VSe2 (P6_3/mmc), on the lattice of VS2
functional: r2SCAN+rVV10
net magnetic moment μ: 0.31 μB per atom

full-Heusler MnCo2Sn, +1.5% uniaxial strain along [110]
functional: DFT (LDA)
net magnetic moment μ: 1.25 μB per atom
experiment: unstrained MnCo2Sn (Fm-3m): saturation moment per atom = 1.27 μB (saturation magnetisation)

CaOsRuO6 (P312)
functional: DFT (PBEsol)
remark: doubtful
net magnetic moment μ: 0.00 μB per atom

MnCd3Se4 (P-42m)
functional: DFT (PBEsol)
net magnetic moment μ: 0.00 μB per atom

MgMnPt2 (Pmmm), at 3 GPa
functional: hybrid DFT (HSE06)
net magnetic moment μ: 0.00 μB per atom

Rb2CrF5 (P4/mmm), +3% biaxial strain in the (001) plane
functional: DFT (r2SCAN)
net magnetic moment μ: 0.00 μB per atom

Cs2NaLiMn2Te4 (C222)
functional: r2SCAN+rVV10
remark: not the ground state
net magnetic moment μ: 1.00 μB per atom

NdSF (Cmme)
functional: B1WC
net magnetic moment μ: 0.00 μB per atom

Pb2CrO4 (I4/mmm), on the lattice of Ba2CrO4
functional: DFT (PBEsol)
net magnetic moment μ: 0.29 μB per atom

Nb3CrC4 (Pm-3m), +2% biaxial strain in the (001) plane
functional: hybrid DFT (HSE06)
net magnetic moment μ: 0.30 μB per atom

Mn2Ge (P6_3/mmc), -1% biaxial strain in the (0001) plane
functional: DFT (LDA)
net magnetic moment μ: 1.64 μB per atom

Rb2MnCl4Br2 (I4/mmm)
functional: AM05+U+SOC
net magnetic moment μ: 0.34 μB per atom